PbSeO3, sheet, +0.75% biaxial strain in its plane / PBEsol / mean nearest-neighbor separation 1.831 Å / thickness between the outermost atoms 2.564 Å / minimum first-shell coordination distance d_min of Se 1.678 Å / distance from selenium to the furthest atom in its first coordination sphere 1.746 Å
spinel CoNi2S4 [Fd-3m], -2.4% (001) biaxial strain / PBEsol / electronic density of states near the Fermi level (within about 0.4 eV) 0.500 states/eV per atom / elastic strain energy 14.53 meV/atom / mean biaxial stress (tension positive) -6.989 GPa
InTe [P-6m2], -0.75% biaxial strain in the (0001) plane / PET-OMat-S+D3(BJ) (machine-learned potential) / frequency of the lowest Γ-point optical mode (negative values denote imaginary frequencies) 18.58 1/cm
cubic BiF3 / r2SCAN / a-axis lattice constant 5.709 Å / D_calc 9.495 g/cm3 / mean nearest-neighbor separation 2.472 Å; vs experiment: a = 5.865 Å (D0_3 (BiF3 type)), density = 8.3 g/cm³ (cubic, 298 K)
W2CrTeO12 [Imm2] / PBEsol (remark: doubtful) / electron effective mass m* 0.93 mₑ
GaP [P-6m2] / HSE06@PBE / calculated direct gap Eg,dir 1.732 eV; vs experiment: GaP (zincblende, F-43m): smallest direct gap = 2.78 eV (300 K)
alpha-Sn [Fd-3m] / MS2 / average volume per atom 35 Å3/atom; vs experiment: volume = 34.19 Å³/atom (diffraction)
NaBiTe2 [Fdd2] / PBE (remark: doubtful: it includes the strain energy of another functional's geometry) / relative energy vs. the P4/mmm polymorph -86.38 meV/atom
KInSe2 [P-4m2] / optB88-vdW / orientationally averaged effective hole mass (harmonic average) 1.687 mₑ
TaNb2VO10 [Pm], -0.5% [100] uniaxial strain / PBEsol / average volume per atom 13 Å3/atom
MnFeGa4O8 [F-43m] / PBEsol (remark: not the ground state) / total magnetic moment per atom 0.6 μ_B/atom
Ge3Si3N8 [P-6], -1.5% biaxial strain in the (0001) plane / PBEsol / average volume per atom 11 Å3/atom
Ag2CuSn [P21/m], -1.5% biaxial strain in the (010) plane / r2SCAN / average volume per atom 17 Å3/atom
spinel ZnIn2O4 / HSE06@PBE / calculated VBM–CBM gap 2.9 eV
Rb2FBr [P4/mbm], under 8 GPa pressure / PBE / frequency of the lowest Γ-point optical mode (negative values denote imaginary frequencies) -45.71 1/cm / ⟨ε∞⟩ 2.800
CdGa2O4 [I-4] / AM05 / average volume per atom 14 Å3/atom
CsCl-type CdAg, in the unit cell of MgAg / r2SCAN+rVV10 / bulk modulus B 118 GPa
Lu2Pd2Sn [P4/mbm] / PBEsol / average volume per atom 20 Å3/atom
Cu2CoF5 [C2/c] / r2SCAN / maximum spin magnetic moment on a single atom 2.760 μ_B
ZrWMo2N4 [P2/m] / PBE / electronic density of states near the Fermi level (within about 0.2 eV) 0.448 states/eV per atom
B2 TiAl [Pm-3m] / EAM (force field) / average volume per atom 18 Å3/atom
β-SiBr4 / r2SCAN+D3(BJ) / orientationally averaged effective hole mass (harmonic average) 2.518 mₑ
EuHfO2S [P4/mmm] / MACE-MPA-0 (machine-learned potential) / frequency of the lowest Γ-point optical mode (negative values denote imaginary frequencies) -152.3 1/cm
Mn9CdZn2O16 [C2] / r2SCAN / total magnetic moment per atom 0.2 μ_B/atom
NiCO3 [R-3c], [11-20]–[1-100] shear strain: +4.5% / mBJ / maximum spin magnetic moment on a single atom 1.813 μ_B; vs experiment: NiCO3 (R-3c): ordered moment = 1.9 μB (for Ni, at 4.5 K, by neutron diffraction, on a powder)
RuBr3, isolated sheet / HSEsol / maximum spin magnetic moment on a single atom 0.802 μ_B
AgCu7O4 [P2/m] / PBEsol+D3(BJ) / calculated VBM–CBM gap 0.5 eV
forsterite (Mg2SiO4) [Pnma], under 2.5 GPa pressure / r2SCAN / distance from magnesium to the furthest atom in its first coordination sphere 2.185 Å / relative volume variation -1.795 %
In4AlBPAs5 [Cm] / PET-MAD-S 1.6 (machine-learned potential) / average volume per atom 24 Å3/atom
HfWN2 [P-6m2] / PBE / average volume per atom 11 Å3/atom
Co2Ni3Cu2 [R3m] / AM05 / total magnetic moment per atom 0.7 μ_B/atom
Pb4SSeTe2 [R3m], +2% (0001) biaxial strain / rVV10 / calculated direct gap Eg,dir 0.379 eV